Calculated properties

Measurements on CuInTe2 (I-42d) find a band gap of 0.95 eV. Calculations on CuInTe2 in I-42d with r²SCAN yield a calculated smallest direct gap of 0.284 eV.